DFT results

crystal & space group & theory & E$_{f}$ [eV/atom] & experimental value \\
\hline
CsTi$_{4}$Cu$_{2}$Bi$_{2}$ & P4/mmm, tetragonal & r²SCAN & -0.17 & - \\
NiMnF$_{6}$ & R$\bar{3}$, rhombohedral & r²SCAN & -2.53 & - \\
Mg$_{3}$BiSb & P3m1, trigonal & r²SCAN & -0.40 & - \\
monoclinic Ag$_{2}$CO$_{3}$ & - & HSE06+D3 & -0.76 & formation enthalpy -505.8 kJ/mol (powder, 298 K, standard thermochemical value) \\